First-principles data

DFT (r2SCAN) predicts that Be₃ZnSeTe₃ (#160) (remark: without LO-TO splitting) has a top optical phonon of 529 cm⁻¹. hybrid DFT (HSE06) gives Y3AlN (Pm-3m) (remark: without LO-TO splitting) a top optical phonon of 427 cm⁻¹. rigid-ion Morse (force field) predicts that ordered ZrGe₀.₅Sn₀.₅O₄ (#82) (remark: without LO-TO splitting) has a top optical phonon of 877 cm⁻¹. HSE12s gives MnSiAl (P42/mmc) (remark: doubtful; without LO-TO splitting) a top optical phonon of 395 cm⁻¹. r2SCAN+D3(BJ) predicts that nitrogen (#20) (at 1 GPa) (remark: without LO-TO splitting) has a top optical phonon of 2417 cm⁻¹. Experiment gives N2 (Pa-3) at ambient pressure a highest zone-centre phonon of 2328 cm⁻¹ (Raman). DFT (r2SCAN) predicts that BeCdGe₂As₄ (#82) (+2% uniaxial strain along [001], other dimensions held) (remark: without LO-TO splitting) has a top optical phonon of 457 cm⁻¹. DFT-PBEsol predicts that Sr2CN2F2 (P-3m1) (-0.5% uniaxial strain along [1-100]) (remark: without LO-TO splitting) has a top optical phonon of 2101 cm⁻¹. HISS predicts that RhPb₂ (#140) (on the lattice of RhSn2) (remark: without LO-TO splitting) has a top optical phonon of 246 cm⁻¹. DFT (r2SCAN) gives CsInBr2 (R-3m) (+0.75% biaxial strain in the (0001) plane) (remark: without LO-TO splitting) a top optical phonon of 86 cm⁻¹. PET-MAD-S 1.6 (machine-learned potential) predicts that IrIn6 (P4/mmm) (+3% biaxial strain in the (110) plane, other dimensions held) (remark: without LO-TO splitting) has a top optical phonon of 152 cm⁻¹. DFT-PBEsol gives Sr2MnSnO6 (I4/m) (on the lattice of Sr2TiSnO6) (remark: without LO-TO splitting) a top optical phonon of 706 cm⁻¹. DFT-PBEsol predicts that Y₂ZrN₃ (#139) (remark: without LO-TO splitting) has a top optical phonon of 549 cm⁻¹. PET-OMAD-S (machine-learned potential) gives AgInAu (Ima2) (remark: without LO-TO splitting) a top optical phonon of 196 cm⁻¹. DFT (r2SCAN) gives Ga4AlBN6 (R3) (+2% uniaxial strain along [0001]) (remark: without LO-TO splitting) a top optical phonon of 781 cm⁻¹. MACE-MPA-0+D3(BJ) (machine-learned potential) gives K3BO3 (P63/m) (remark: without LO-TO splitting) a top optical phonon of 1104 cm⁻¹. PET-MAD-S 1.6 (machine-learned potential) gives Cu₂Al₃ (#164) (-1% uniaxial strain along [11-20]) (remark: without LO-TO splitting) a top optical phonon of 359 cm⁻¹.